First-principles data

Measurements on CrTe2 (P-3m1) find a saturation moment per atom of 0.5667 μB.
Task: estimate the hybrid DFT (HSE06) result for CrTe₂ [C2/m] (spins 120° spiral).
Answer: net moment 0.0 μB/atom

Q: What does DFT (PBEsol) give for BaNiO₂ [P3₁21] (spins 120° order) (remark: doubtful)?
A: The net moment is 0.0 μB/atom.

Q: What does PBEsol+SOC give for FePtPd₃Ir₃ [Pmm2] (spins up-up-down)?
A: The net moment is 0.1 μB/atom.

Task: estimate the DFT (PBEsol) result for Mn₂Fe₃Ni₂ [I4mm] (remark: doubtful: the cells may be in different spin or electronic states, so their differences needn't come from the stated change).
Answer: net moment 0.4 μB/atom

Q: What does DFT (r2SCAN) give for Ba₃FeTa₂O₉ [P3̄m1] (+3% biaxial strain in the (0001) plane)?
A: The net moment is 0.3 μB/atom.

Q: What does LDA+U give for Pb₂FeSbO₆ [Fm3̄m] (remark: not the ground state)?
A: The net moment is 0.5 μB/atom.

Task: estimate the DFT (r2SCAN) result for PtCo₃ [Imm2].
Answer: net moment 1.5 μB/atom

Task: estimate the hybrid DFT (HSE06) result for GdPtPO [P4/nmm].
Answer: net moment 1.7 μB/atom

Task: estimate the DFT (PBEsol) result for NiCo₅Ge₃ [P6₃/mcm] (at 4 GPa).
Answer: net moment 0.2 μB/atom

Q: What does SCAN give for Hf2TiVO8 [Pmm2] (at 3 GPa)?
A: The net moment is 0.1 μB/atom.

Q: What does DFT (PBEsol) give for RuInO₄ [P2₁/c]?
A: The net moment is 0.2 μB/atom.

Task: estimate the DFT (PBEsol) result for Pd2Ni [I4/mmm] (spins alternating (001) planes).
Answer: net moment 0.0 μB/atom